First-principles data

ordered Mg$_{0.25}$Cd$_{0.25}$Zn$_{0.5}$O [I-42m] by PBEsol (remark: without LO-TO splitting) => highest-frequency Γ mode without LO–TO splitting 540 cm^-1
Ga$_{2}$BAlN$_{3}$P [Pm] by PBEsol (remark: without LO-TO splitting) => highest-frequency Γ mode without LO–TO splitting 857 cm^-1
pyrochlore lutetium titanate [Fd-3m], +1% biaxial strain in the (001) plane by r2SCAN (remark: without LO-TO splitting) => highest-frequency Γ mode without LO–TO splitting 795 cm^-1
PdInNiSn2 [P3m1] by HSE06 (remark: without LO-TO splitting) => highest-frequency Γ mode without LO–TO splitting 163 cm^-1
SnGeSb$_{2}$S$_{5}$ [R3m] by r2SCAN+rVV10 (remark: without LO-TO splitting) => highest-frequency Γ mode without LO–TO splitting 304 cm^-1
YAuO2 [R-3m] by r2SCAN+D3(BJ)-ATM (remark: without LO-TO splitting) => highest-frequency Γ mode without LO–TO splitting 663 cm^-1
Zr2WSi6 [C222], on the lattice of Ta2WSi6 by r2SCAN (remark: without LO-TO splitting) => highest-frequency Γ mode without LO–TO splitting 453 cm^-1
CsWBr6 [R-3m], +1.5% biaxial strain in the (0001) plane by PBEsol (remark: without LO-TO splitting) => highest-frequency Γ mode without LO–TO splitting 228 cm^-1
ordered Ba$_{0.5}$Sr$_{0.5}$ZnSi$_{0.5}$Ge$_{0.5}$ [P3m1] by PET-MAD-S 1.6 (machine-learned potential) (remark: without LO-TO splitting) => highest-frequency Γ mode without LO–TO splitting 263 cm^-1
In$_{2}$S$_{2}$Te [R3m] by LDA (remark: without LO-TO splitting) => highest-frequency Γ mode without LO–TO splitting 267 cm^-1
Bi1 I6 In2 Rb1 [R3, #146] by MACE-MPA-0 (machine-learned potential) (remark: without LO-TO splitting) => highest-frequency Γ mode without LO–TO splitting 103 cm^-1
CsRbLa2O4 [P-6m2], +3% biaxial strain in the (0001) plane by r2SCAN (remark: without LO-TO splitting) => highest-frequency Γ mode without LO–TO splitting 409 cm^-1
ordered AlAs$_{0.75}$Sb$_{0.25}$ [Pmm2] by PBEsol (remark: without LO-TO splitting) => highest-frequency Γ mode without LO–TO splitting 370 cm^-1
ordered In$_{0.25}$Al$_{0.75}$P [Cm] by PBEsol (remark: without LO-TO splitting) => highest-frequency Γ mode without LO–TO splitting 439 cm^-1
Ge$_{3}$S$_{2}$Se$_{4}$ [P-3m1] by r2SCAN+rVV10 (remark: without LO-TO splitting) => highest-frequency Γ mode without LO–TO splitting 378 cm^-1
Zn$_{2}$CuPd [P4/mmm] by rev-vdW-DF2 (remark: without LO-TO splitting) => highest-frequency Γ mode without LO–TO splitting 217 cm^-1
B1 yttrium nitride by PET-OMAD-S (machine-learned potential) (remark: without LO-TO splitting) => highest-frequency Γ mode without LO–TO splitting 236 cm^-1
Pb3SrNb2O9 [P-3m1] by SG4 (remark: without LO-TO splitting) => highest-frequency Γ mode without LO–TO splitting 847 cm^-1
RhSrGe$_{3}$ [I4mm] by PET-OMat-S (machine-learned potential) (remark: without LO-TO splitting) => highest-frequency Γ mode without LO–TO splitting 229 cm^-1
PbGe5 [Imm2] by SevenNet-0 (machine-learned potential) (remark: without LO-TO splitting) => highest-frequency Γ mode without LO–TO splitting 213 cm^-1
Fr2WOCl5 [I4mm], +3% biaxial strain in the (001) plane, other dimensions held by PET-MAD-S 1.6 (machine-learned potential) (remark: without LO-TO splitting) => highest-frequency Γ mode without LO–TO splitting 975 cm^-1
Ca2In2S5 [P-3m1] by HSE06+D3 (remark: without LO-TO splitting) => highest-frequency Γ mode without LO–TO splitting 424 cm^-1
LaScCu2O2Te2 [P4mm] by PBEsol (remark: without LO-TO splitting) => highest-frequency Γ mode without LO–TO splitting 449 cm^-1
SnAu$_{2}$SSe$_{2}$ [Cmc2$_{1}$] by PBEsol (remark: without LO-TO splitting) => highest-frequency Γ mode without LO–TO splitting 331 cm^-1
AlZn$_{2}$Cu [Pmm2] by HSE06 (remark: without LO-TO splitting) => highest-frequency Γ mode without LO–TO splitting 271 cm^-1
Sc$_{2}$O$_{2}$Se [P-3m1] by PET-MAD-S 1.6 (machine-learned potential) (remark: without LO-TO splitting) => highest-frequency Γ mode without LO–TO splitting 515 cm^-1
W$_{2}$InCsO$_{8}$ [P-3m1] by r2SCAN (remark: without LO-TO splitting) => highest-frequency Γ mode without LO–TO splitting 1018 cm^-1
In$_{3}$Cu$_{2}$ [P-3m1] by HSE06 (remark: without LO-TO splitting) => highest-frequency Γ mode without LO–TO splitting 166 cm^-1
Sb$_{2}$S$_{2}$Se [R-3m], at 2 GPa by rev-vdW-DF2 (remark: without LO-TO splitting) => highest-frequency Γ mode without LO–TO splitting 279 cm^-1
VTl$_{3}$Se$_{4}$ [I-43m], +1.5% biaxial strain in the (111) plane by PBEsol (remark: without LO-TO splitting) => highest-frequency Γ mode without LO–TO splitting 373 cm^-1; vs measured: unstrained VTl3Se4 (I-43m): highest zone-centre phonon 365.9 cm⁻¹ (300 K, Raman)
ZnPdMg$_{5}$ [P4/mmm] by PET-OMat-S (machine-learned potential) (remark: without LO-TO splitting) => highest-frequency Γ mode without LO–TO splitting 283 cm^-1
AgPd$_{2}$Lu [P4/mmm] by PET-OMat-S (machine-learned potential) (remark: without LO-TO splitting) => highest-frequency Γ mode without LO–TO splitting 166 cm^-1